monoclinic Fe3Rh2PtNi2 (Cm, monoclinic) was studied in HSE06 (remark: doubtful: it includes the strain energy of another functional's geometry), where its formation enthalpy equals -0.28 eV/atom.
Within r2SCAN+rVV10, GeBi2Te4 (R-3m) (+2% biaxial strain in the (10-10) plane) is found to have a strain perpendicular to the (10-10) plane of -1.072 %.
orthorhombic Mn3P (Cmcm, orthorhombic) (-2.4% uniaxial strain parallel to [010]) was studied in MS-B86bl, where its DOS within ~0.2 eV of EF equals 0.755 states/eV per atom, its DOS spin polarization near EF equals 23.71 % and its largest single-site spin moment (m_max) equals 2.704 μ_B.
Al3PAs2 (P-3m1) was studied in PBEsol (remark: doubtful), where its DOS within ~0.2 eV of EF equals 0.362 states/eV per atom.
Within PET-OMat-S (machine-learned potential), orthorhombic Fe5Ni6Al (Immm, orthorhombic) (-0.75% uniaxial strain parallel to [001]) is found to have a volume of 11.3 Å3/atom.
Within SevenNet-0 (machine-learned potential), BaLaFeBiO6 (Cm) is found to have a lowest ω_opt(Γ) (< 0 if imaginary) of -71.88 cm-1.
Within r2SCAN+D4, triclinic C14H12O8S4 (P-1, triclinic) (1.5 GPa) is found to have a volume of 10.1 Å3/atom. In experiments on C14H12O8S4 (P-1) at ambient pressure, the volume is 11.43 Å³/atom (100 K, diffraction).
orthorhombic CoSbTe (Pmn2_1, orthorhombic) was studied in PBEsol, where its formation enthalpy equals -0.29 eV/atom.
tetragonal NiCuAsO (P4/nmm, tetragonal) was studied in PBEsol, where its volume equals 15.1 Å3/atom.
Within HSE06, perovskite yttrium orthoscandate (+0.5% uniaxial strain parallel to [100]) is found to have a strong-absorption onset (α = 10 μm⁻¹) of 6.640 eV, a reflectance (589 nm) of 11.22 %, a refractive index at 589 nm of 2.007, an extinction coefficient κ (λ = 589 nm) of 0.000, a refractive index at 193 nm of 2.694 and an extinction coefficient κ (λ = 193 nm) of 0.032.
monoclinic MnCo4Pt (P2/m, monoclinic) (uniaxial [100] strain of +4.5%, laterally clamped) was studied in PBEsol (remark: doubtful), where its energy relative to the unstrained structure equals 26.94 meV per atom.
Within SevenNet-l3i5 (machine-learned potential), TiVNi8 (Pmmm) is found to have a formation enthalpy of -0.21 eV/atom.
Within HSE06, tetragonal MgPb4SSe4 (I4/m, tetragonal) (+1% (001) biaxial strain, out-of-plane dimension fixed) (remark: doubtful: the k-points may have missed a band edge, or a crossing of bands) is found to have a computed lowest direct bandgap of 1.550 eV.
Within DD-RSH-CAM, trigonal MgZn5Se2Te4 (P3m1, trigonal) (+2.4% (0001) biaxial strain, out-of-plane dimension fixed) is found to have a computed band gap of 1.85 eV.
monoclinic Cs4Rb4ZnHgBi4 (C2/m, monoclinic) was studied in r2SCAN, where its volume equals 54.3 Å3/atom.
Within PBEsol, Pb5STe2Se2 (Imm2) (+0.5% uniaxial strain along [010]) is found to have a volume of 30.0 Å3/atom.